rock-salt YN was studied in GGA-PBE, where its formation energy equals -1.70 eV atom⁻¹. Measurements on it find a formation enthalpy of -71.5 kcal/mol (fcc, 298 K).
C14 NbMn2 was studied in B3LYP, where its formation energy equals 0.09 eV atom⁻¹. In the lab, NbMn2 (P63/mmc) shows a formation enthalpy of -45.2 kJ/mol, or -0.156 eV per atom (at 298 K, by drop calorimetry).
orthorhombic Ga2Sn2S5 (space group #33) was studied in HSE06, corrected for spin-orbit coupling, where its formation energy equals -0.65 eV atom⁻¹.
GdPt2 (space group Fd-3m) was studied in RPBE, where its formation energy equals -1.08 eV atom⁻¹. As measured, GdPt2 (Fd-3m) has a formation enthalpy of -299.9 kJ/mol (powder, direct synthesis calorimetry).
tetragonal CsInCl3 (space group #87) was studied in vdW-DF2, where its formation energy equals -1.74 eV atom⁻¹.
orthorhombic Rb2CuCl4 (space group #64) was studied in rev-vdW-DF2, where its formation energy equals -1.53 eV atom⁻¹.
monoclinic NbF5 (space group #12) was studied in PBE+D3, where its formation energy equals -3.07 eV atom⁻¹. Measurements on it find a formation enthalpy of -1810 kJ/mol (298 K).
monoclinic K3Nb2AsSe11 (space group #9) was studied in HSE06, where its formation energy equals -0.84 eV atom⁻¹.
hexagonal NbAu2 (space group #191) was studied in AM05, where its formation energy equals -0.19 eV atom⁻¹.
tetragonal CsPb2Br5 (space group #140) was studied in revTPSS, where its formation energy equals -1.22 eV atom⁻¹.
tetragonal VMoO5 (space group #85) was studied in revPBE+D3 (remark: D3 may have made this false), where its formation energy equals -2.00 eV atom⁻¹.
Within rVV10, cubic spinel ZnGa2O4 is found to have a formation energy of -1.89 eV atom⁻¹.
C15 ZrCr2 (space group #227) was studied in revTPSS, where its formation energy equals 0.00 eV atom⁻¹.
Within PBE0, beta-GeS2 (space group #14) (remark: it relaxed far from the starting structure) is found to have a formation energy of -0.41 eV atom⁻¹. Experimentally, it has a formation enthalpy of -125 kJ/mol (at 298 K, by fluorine bomb calorimetry).
Within rev-vdW-DF2, orthorhombic Cs2CdSn3Se8 (space group #19) is found to have a formation energy of -0.65 eV atom⁻¹.
Within revPBE+D3, Heusler Pd2HfGa is found to have a formation energy of -0.74 eV atom⁻¹.
Within rVV10, NaIn(TeO3)2 (space group Pbca) is found to have a formation energy of -1.45 eV atom⁻¹.
orthorhombic Rb2CuVS4 (space group #70) was studied in HSEsol, where its formation energy equals -1.15 eV atom⁻¹.
orthorhombic TmFeO3 was studied in revPBE+D3, where its formation energy equals -2.44 eV atom⁻¹.
Within rVV10, α-P4S3 (space group #62) is found to have a formation energy of -0.14 eV atom⁻¹. As measured, it has a formation enthalpy of -155 kJ/mol (298 K, relative to red phosphorus).
Within BLYP, cubic GeTe (space group Fm-3m) is found to have a formation energy of -0.03 eV atom⁻¹. In experiments on GeTe (R3m), the formation enthalpy is -7.8 kcal/mol (298 K).
Within r2SCAN+rVV10, fluorite-type SrCl2 (space group Fm-3m) is found to have a formation energy of -2.92 eV atom⁻¹. As measured, SrCl2 (Fm-3m) has a formation enthalpy of -828.9 kJ/mol (cubic, 298 K).
Within HSE06, marcasite-type OsSb2 is found to have a formation energy of -0.16 eV atom⁻¹. Experiment gives it a formation enthalpy of -22.2 kJ/mol (powder, high-temperature direct synthesis calorimetry).
cubic CaZrO3 was studied in PET-OMat (a learned potential that was trained on PBE), at its own relaxed structure and not DFT's, where its formation energy equals -3.13 eV atom⁻¹. Experiment gives CaZrO3 (perovskite, Pnma) a formation enthalpy of -1766.9 kJ/mol, or -3.6625 eV/atom (298.15 K).